Simulation summary

crystal; symmetry; case; theory; result; observed
MgS; P63mc; -1.5% uniaxial strain along [1-100]; PBEsol+D3; computed VBM–CBM gap 3.21 eV; -
BiSe3; #123; -; PBEsol; "theoretical density 7.350 g/cm^3; mean nearest-neighbour (NN) spacing 2.740 Å; a 2.987 Å; unit cell dimension c 11.29 Å; average distance from the Bi site to its 6 nearest neighbors 2.987 Å"; -
Pt2Ru3; I4/mmm; on the lattice of Pt2Ni3; PBE; computed VBM–CBM gap 0.00 eV; -
rutile GeO2; -; under biaxial strain of +0.5% in the (001) plane; PET-OMAD-S (machine-learned potential); "strain energy 0.519 meV per atom; mean biaxial stress (tension positive) 1.745 GPa"; -
KYSn2O6; #38; -; PBEsol; volume per atom 13.3 Å3/atom; -
NiSi2; Fm-3m; -2% uniaxial strain along [111]; PET-OMAD-S (machine-learned potential); lowest ω_opt(Γ) (< 0 if imaginary) 305.8 1/cm; -
MgI2; -; 2D form; PBE; E_vac − E_CBM 2.61 eV; -
C15 MgZn2; #227; starting from the Fd-3m phase; MACE-MPA-0 (machine-learned potential); volume per atom 16.6 Å3/atom; MgZn2 (P63/mmc): volume = 16.23 Å³/atom (diffraction)
InAl2As2Bi; #156; -; PBEsol; "density of electronic states g(E) within roughly 0.2 eV on either side of the Fermi level 0.200 states/eV per atom; modulus of rigidity (Hill average) 18.64 GPa; E_VRH 49.78 GPa; stiffness matrix element C11 76.88 GPa; stiffness matrix element C12 33.47 GPa; stiffness matrix element C13 35.13 GPa"; -
Rb3Ni2O4; Cc; -; PBE+U; "a 11.69 Å; b-axis lattice constant 6.091 Å; unit cell dimension c 10.48 Å; conventional-cell β 123.4 °"; -
FeCo2Pd; P-6m2; -; LDA; "density of electronic states g(E) within roughly 0.2 eV on either side of the Fermi level 1.244 states/eV per atom; average Fermi velocity 2.252 10⁵ m/s; spin polarization ratio near the Fermi energy -64.39 %; largest local magnetic moment (spin contribution) 2.396 Bohr magnetons"; -
Gd2Co2AlAs; #99; -; PET-OMat-S (machine-learned potential); enthalpy of formation -0.61 eV atom⁻¹; -